{"formula": "HfZrO4", "sg": "P-4m2", "case": "-2% uniaxial strain along [001]", "xc": "DFT (PBEsol)", "theoretical E_gap [eV]": 4.0}
{"formula": "Sc5GaN6", "sg": "P4/mmm", "xc": "PBE0", "theoretical E_gap [eV]": 1.8}
{"formula": "AuTeI", "sg": "P21/c", "case": "(010)-plane biaxial strain: -1.5%", "experiment": "unstrained AuTeI (P21/c): optical gap 0.9 eV (approximate value, spectral reflectance)", "xc": "PBE+D3(BJ)", "theoretical E_gap [eV]": 0.7}
{"formula": "Nb3WO8", "sg": "C2/m", "case": "(001)-plane biaxial strain: -1.5%", "xc": "r2SCAN+D3(BJ)-ATM", "theoretical E_gap [eV]": 0.0}
{"formula": "alpha-Si3N4", "sg": "P31c", "case": "-1% biaxial strain in the (0001) plane", "experiment": "unstrained Si3N4 (P31c): optical gap 5.6 eV (powder, diffuse reflectance edge)", "xc": "HSE06 hybrid DFT", "theoretical E_gap [eV]": 6.3}
{"formula": "β-Sn3N4", "sg": "P63/m", "experiment": "Sn3N4 (Fd-3m): band gap 1.6 eV (powder, soft X-ray absorption and emission spectroscopy)", "xc": "HSE06@PBE", "theoretical E_gap [eV]": 1.3}
{"formula": "MoCrNi2", "sg": "P4/mmm", "case": "(001)-plane biaxial strain: +1.2%", "xc": "DFT (PBE)", "remark": "doubtful", "theoretical E_gap [eV]": 0.0}
{"formula": "TeMoO6", "case": "2D form, at the lattice parameters of WMoO6", "xc": "DFT (PBEsol)", "remark": "doubtful: the gap is so narrow that the bands may be crossed or inverted", "theoretical E_gap [eV]": 0.0}